Computed values

With LDA+U+SOC, we obtain for Ag2CrO2 (P-3m1) (spins parallel) a calculated energy gap of 0.0 eV.
With GW (G₀W₀@HSE06), we obtain for C1 N2 Zn1 (P63/mmc) a calculated energy gap of 4.1 eV. When C1 N2 Zn1 (I-42d) is measured, the band gap is 4.32 eV (indirect gap).
Calculations on Cu1 In1 O6 Si2 (R3) with TM yield a calculated energy gap of 0.4 eV.
With hybrid DFT (HSE06), we obtain for Al1 Pt7 (Fm-3m) a calculated energy gap of 0.0 eV.
Calculations on Ca1 Co2 O3 (Cmmm) with r2SCAN+rVV10 yield a calculated energy gap of 0.0 eV.
With SCAN, we obtain for As2 B7 In1 P6 (P3m1) (+1.6% biaxial strain in the (0001) plane) a calculated energy gap of 0.0 eV.
Calculations on LN-type ZnTiO3 (+3.6% uniaxial strain along [0001]) with vdW-DF-cx yield a calculated energy gap of 3.0 eV. In the lab, unstrained ZnTiO3 (R-3) shows a band gap of 3.06 eV.
With DD-RSH-CAM, we obtain for C8H18N2Te4 (C2/m) (at 1 GPa) a calculated energy gap of 1.5 eV.
Calculations on In2 S3 Ti1 (P21/m) (on the lattice of In2TiSe3) with rev-vdW-DF2 (remark: doubtful: the gap is so narrow that the bands may be crossed or inverted) yield a calculated energy gap of 0.0 eV.
Calculations on O1-NiO2 (P-3m1) (started as P-3m1) with PBE0 yield a calculated energy gap of 3.0 eV.
Calculations on Au4 Cu4 Ru1 (I4/mmm) (on the lattice of RuCu4Ni4) with r2SCAN+rVV10 yield a calculated energy gap of 0.0 eV.
With PBEsol+DMFT, we obtain for Co1 Fe4 Tl5 (P4/mmm) a calculated energy gap of 0.0 eV.
With HSE06+D3(BJ), we obtain for C11H20N2O3 (P1) a calculated energy gap of 6.4 eV.
Calculations on Ni1 Sb1 Se4 (C2/m) with r2SCAN+rVV10 yield a calculated energy gap of 0.0 eV.
Calculations on Sb3 Sn1 (R-3m) with HSEsol yield a calculated energy gap of 0.0 eV.
Calculations on Co1 Ni3 Pt3 (Imm2) with hybrid DFT (HSE06) yield a calculated energy gap of 0.0 eV.